Calculated properties

Within r²SCAN, the (312) surface of Ta4Re3Pd (P4/mmm) is found to have a specific surface energy of 3.1 J/m2. The (0001) surface of Ir2Si3S3 (R-3) was studied in r²SCAN+rVV10, where its specific surface energy equals 1.2 J/m2. In2SnN2 (P6_3/mmc, #194) was studied in r²SCAN, where its net magnetization equals 0.0 μ_B/atom. Within r²SCAN+rVV10, Zr2O3Se (P4/nmm, #129) is found to have a formation enthalpy of -3.2 eV/atom. Within PBEsol ΔSCF, scaled to measurement, Sr6ZrO8 (Fm-3m, #225) is found to have an estimated E_abs (Ce³⁺, lowest 4f→5d) of 2.68 eV. K3H(CO3) (R-3c, #167) was studied in r²SCAN+rVV10, where its stabilisation energy of the self-trapped hole relative to the delocalised hole equals 0.35 eV and its separation between the STH level and the top of the valence band equals 1.09 eV. Within RPBE, the (01-12) surface of Sc4Ti3WN8 (R-3m) is found to have an adsorption energy of atomic oxygen at the GGA-RPBE level of -1.36 eV, a DFT-RPBE OH adsorption energy of -0.97 eV and a RPBE adsorption energy of O relative to that of OH of -0.39 eV. GdGeBO5 (P21/c) was studied in HSE06, where its calculated band gap equals 6.2 eV. Sn3Nb4O16 (C2/m, #12) was studied in HSE06, where its net magnetization equals 0.0 μ_B/atom. Within HSE06, orthorhombic antiperovskite Sr3SiO is found to have a calculated direct band gap of 0.76 eV. Measurements on it find an optical gap of 0.84 eV (from a Tauc plot for a direct gap, at room temperature, by diffuse reflectance, on a pressed powder). RaSn12Te13 (R-3) was studied in r²SCAN+rVV10, where its density ρ equals 6.41 g/cc, its formation energy ΔEcp relative to the most competing phases equals 26 meV atom⁻¹ and its E_coh equals 3.30 eV/atom. Within r²SCAN+rVV10, Cs2ZnSnSe4 (P42/mcm) (remark: with most of the surface rearranged) is found to have an average surface energy of the equilibrium crystal shape of 0.26 J/m2, an area fraction of the dominant facet family in the Wulff shape of 75 %, a degree of flatness of the equilibrium particle shape of 1, a degree of elongation of the equilibrium particle shape of 1.96, a particle sphericity from the Wulff construction of 0.81 and an energy of formation for a particle 5 nanometres in size of -0.927 eV/atom. Sc6Se5S (C2/m, #12) was studied in r²SCAN, where its bulk modulus K equals 84 GPa. Within HSE06 with spin-orbit coupling where it matters, over all directions, Mg3ZnO4 (Pmma) is found to have a conduction-band effective mass of 0.34 m₀. The (001) surface of Ba3Y2O6 (I4/mmm, #139) was studied in the study of adsorption in HSE06 (starting from r²SCAN's structures), where its adsorption energy E_ads of CO calculated with the HSE06 hybrid functional equals -1.09 eV. K3LaIrO6 (R-3c, #167) was studied in PBEsol, where its formation enthalpy equals -1.7 eV/atom.